DFT results

formula & symmetry & case & method & remark & result & measured \\
\hline
rhombohedral ordered CdS0.25Se0.5Te0.25 & R3m & - & DFT-r2SCAN & - & lowest optical phonon at the zone centre (negative if imaginary) 24.36 cm⁻¹ & - \\
orthorhombic NaYSeTe & I212121 & - & SevenNet-0 (machine-learned potential) & - & formation energy -1.3 eV/atom & - \\
Ba4CaBi2O2 & P4/mmm & - & HISS+SOC & - & elastic constant C44 22.76 GPa; highest zone-centre vibration of the computed cell 424.2 cm⁻¹; energy of mixing from Ba5Bi2O2 and Ca5Bi2O2 in the P4/mmm structure -18.91 meV/atom; Poisson's ratio (Hill average) 0.280; longitudinal speed of sound in a polycrystal 3.421 km/s; transverse speed of sound in a polycrystal 1.893 km/s & - \\
trigonal MoPt2Se4Te2 & P-3m1 & - & r²SCAN+rVV10 & - & volume 23 Å³/atom & - \\
tetragonal Fe2CoPtNi2 & P4mm & - & optB88-vdW & - & magnetic moment 1.4 μB/atom & - \\
trigonal VTa4TiC6 & P-3m1 & - & DFT-PBEsol & - & lowest optical phonon at the zone centre (negative if imaginary) 77.76 cm⁻¹ & - \\
rhombohedral KNO3 & R3m & - & DFT-r2SCAN & - & calculated smallest direct gap 3.616 eV & - \\
BiSb3In4O12 & Pm & - & DFT-r2SCAN & - & electron effective mass 0.69 m_e & - \\
rhombohedral PdTe & R-3m & - & rVV10 & - & density of states within about 0.2 eV of the Fermi level 0.555 states/eV per atom; mean Fermi velocity 7.140 10⁵ m/s & - \\
orthorhombic ordered Cd0.5Zn0.5S0.5Se0.5 & Pmn21 & - & DD-PBE0 & - & calculated band gap 2.4 eV & Cd0.5Zn0.5S0.5Se0.5 (wurtzite, P63mc): band gap = 2.45 eV (film, 300 K, optical transmission) \\
hexagonal ZrTaAlC & P63mc & - & DFT-PBEsol & - & density of states within about 0.2 eV of the Fermi level 0.324 states/eV per atom; shear modulus (Hill average) 115.6 GPa; Young's modulus (Hill average) 282.1 GPa; elastic constant C11 323.1 GPa; elastic constant C12 88.37 GPa; elastic constant C13 103.4 GPa & - \\
HfPtSe2Te2 & Cm & - & vdW-DF-cx & - & calculated band gap 0.0 eV & - \\
rhombohedral ordered Mg0.5Hg0.5S & R3m & - & N12 & doubtful & static dielectric constant 12 & - \\
rhombohedral PdAu & R-3m & - & SevenNet-l3i5 (machine-learned potential) & - & highest zone-centre vibration of the computed cell 160.4 cm⁻¹ & - \\
LuVN2 & P63/mmc & on the lattice of LuNbN2 & HISS & without LO-TO splitting & highest zone-center phonon 677 cm-1 & - \\
trigonal Hg3Mg3Se5Te & P3m1 & - & MACE-MPA-0 (machine-learned potential) & - & volume 30 Å³/atom & - \\
rhombohedral ordered Sn0.5Ge0.25Si0.25 & R3m & - & PET-OMAD-S (machine-learned potential) & - & bulk modulus 54 GPa & - \\
TiVP & Pmmn & - & DFT-PBEsol & - & resistivity at 300 K 37 μΩ cm & - \\
tetragonal Zr2Al3 & P4/m & - & DFT-r2SCAN & - & lattice constant a 6.657 Å; lattice constant c 4.190 Å; density 4.712 g/cm³; mean distance to the nearest neighbour 2.852 Å & Zr2Al3 (Fdd2): density = 4.7 g/cm³ (X-ray density) \\
orthorhombic MgCu2GeTe2Se2 & Fmm2 & - & AM05 & - & volume 26 Å³/atom & - \\
triclinic YZr4O9 & P1 & at 7.5 GPa & r²SCAN+D3(BJ) & - & density of states within about 0.4 eV of the Fermi level 0.283 states/eV per atom & - \\
tetragonal ordered Ta0.5Nb0.5W3 & P4/mmm & - & DFT-HSE06 & doubtful: the k-mesh, or the interpolation on it, may be too coarse & density of states within about 0.2 eV of the Fermi level 0.302 states/eV per atom & - \\
orthorhombic CaIrAu & Imma & - & DFT-r2SCAN & - & volume 19 Å³/atom & - \\
tetragonal SrMg2H6 & P4/mmm & - & DFT-r2SCAN & - & static dielectric constant 9 & - \\
cubic Ba3PCl3 & Pm-3m & - & BEEF-vdW & - & hole mass (harmonic mean over directions) 0.423 m_e; shear modulus (Hill average) 16.64 GPa; Young's modulus (Hill average) 41.65 GPa; elastic constant C11 65.77 GPa; elastic constant C12 9.01 GPa & - \\
rhombohedral Ga2Al5As4Sb3 & R3m & - & MACE-MPA-0 (machine-learned potential) & - & elastic constant C44 24.49 GPa; Poisson's ratio (Hill average) 0.302; Vickers hardness (empirical estimate) 4.202 GPa; longitudinal speed of sound in a polycrystal 4.785 km/s; transverse speed of sound in a polycrystal 2.547 km/s; elastic Debye temperature 286.1 K & - \\
Sc2GaN3 & I4/mmm & +2% biaxial strain in the (001) plane, other dimensions held & DFT-r2SCAN & - & energy relative to the unstrained cell 12.18 meV/atom; mean in-plane stress, positive in tension 8.483 GPa & - \\
Ti3HfIn2 & P4/mmm & - & HISS & - & density of states within about 0.2 eV of the Fermi level 0.566 states/eV per atom & - \\
YAlO3 & P3m1 & -2% biaxial strain in the (0001) plane & GAM & - & volume 13 Å³/atom & unstrained YAlO3 (P63/mmc): volume = 12.34 Å³/atom (diffraction) \\
orthorhombic ordered HgS0.25Te0.75 & Pmm2 & - & DFT-r2SCAN & without LO-TO splitting & highest zone-center phonon 225 cm-1 & - \\
CaMgHfZrN4 & P2/m & - & DFT-HSE06 & - & calculated band gap 1.7 eV & - \\
tetragonal CrFeIr2 & I-4m2 & - & PET-OMat-S (machine-learned potential) & - & volume 13 Å³/atom & - \\